With DFT-r2SCAN, we obtain for Ru2Ta2HfB2 (Cmmm) a modulus of rigidity (G) of 138 GPa and a Young's modulus E of 353 GPa. Calculations on NiSbP (Cc) with DFT-HSE06 yield a calculated Eg of 1.03 eV. With DFT-r2SCAN, we obtain for Ir2SrGe2 (P4/nmm) a cell volume per atom of 18.8 Å³/atom. Calculations on OsSbSe (P2_1/c) with r2SCAN with spin-orbit coupling yield a valence-band-edge spin splitting calculated with r²SCAN of 0.000 meV, a Rashba parameter at the VBM (r2SCAN) of 0.00 eV Å, a r2SCAN spin splitting at the conduction band minimum of 0.000 meV, a Rashba coupling strength αR at the bottom of the conduction band in r2SCAN of 0.00 eV Å and a r2SCAN VBM valley splitting of 0.000 meV. With DFT-HSE06, we obtain for TcSc2O5 (C2/m) a calculated Eg of 3.26 eV. Calculations on CoV2O5 (C2/c) with r2SCAN+U yield a largest local moment of 2.60 μB, a magnetisation μ0M of 0.60 T and a ferromagnetic stabilization energy relative to the lowest competing magnetic order of 6.3 meV per magnetic atom. Calculations on NaBiGe2O6 (R-3) with a learned potential, on a structure that the potential relaxed and DFT didn't yield a MLIP-relaxed volume (no DFT relaxation) of 12.74 Å³/atom, an energy of formation ΔEf from a machine-learned interatomic potential at the geometry optimized with that potential rather than DFT of -1.770 eV/atom and an energy relative to competing phases from a machine-learning potential, on a geometry optimized with the potential but not with DFT of 76 meV atom⁻¹. Calculations on MAB phase manganese aluminum boride with DFT-r2SCAN yield a largest local moment of 2.39 μB, a magnetisation μ0M of 0.00 T, an unsigned degree of spin polarisation at EF of 0.0 % and a ferromagnetic stabilization energy relative to the lowest competing magnetic order of -126 meV per magnetic atom. Experimentally, Mn2AlB2 (Cmmm) has an ordered moment of 0.71 μB (for Mn, at 1.6 K, by neutron diffraction). With DFT-PBE, we obtain for cesium sodium yttrium fluoride (Fm-3m) a cell volume per atom of 19.5 Å³/atom. Calculations on Bi3Rh (Pnma) with DFT-r2SCAN yield an E_f of -0.12 eV/atom. With r2SCAN+rVV10, we obtain for NiKF4 (Pbam) a density of 3.64 g/cm^3, a formation energy with respect to competing phases of 45 meV atom⁻¹ and a cohesive energy Ec of 3.99 eV/atom. With r2SCAN+rVV10, we obtain for MgBaI4 (I-4) a calculated Eg of 3.70 eV. Calculations on WUCN (Pnma) with DFT-r2SCAN yield a density of 15.01 g/cm^3, a formation energy with respect to competing phases of 22 meV atom⁻¹, a cohesive energy Ec of 7.29 eV/atom and a N(EF) of 0.35 per eV per atom. Calculations on Li8MgGe (R3m) with DFT-PBE yield an E_f of -0.15 eV/atom. With DFT-r2SCAN, we obtain for Cd3AsI3 (Cm) an E_f of -0.54 eV/atom. Calculations on tin (I-42d) (treated as non-magnetic) with DFT-r2SCAN yield a cell volume per atom of 31.8 Å³/atom. Experimentally, Sn (I41/amd) has a volume of 27.05 Å³/atom (diffraction). Calculations on beta-Zr2N2S with DFT-r2SCAN yield a cell volume per atom of 14.6 Å³/atom. Experimentally, it has a volume of 14.47 Å³/atom (diffraction). Calculations on WTlCsO4 (Cm) with HSEsol yield an E_f of -1.90 eV/atom. With HSEsol, we obtain for Ba2HfTiSe6 (P3m1) an E_f of -1.77 eV/atom. With DFT-PBE, we obtain for AlRbSiO4 (P6_3) a cell volume per atom of 15.7 Å³/atom. With DFT-r2SCAN, we obtain for CaLaNi10 (P6/mmm) a calculated Eg of 0.00 eV. Calculations on potassium chromite (Fd-3m) with DFT-r2SCAN yield an E_f of -1.98 eV/atom. Calculations on Ra2NaIO6 (R-3m) with DFT-r2SCAN yield a calculated direct band gap of 3.31 eV. With r2SCAN+rVV10, we obtain for CuZrGe2 (P4/nmm) a cell volume per atom of 16.3 Å³/atom.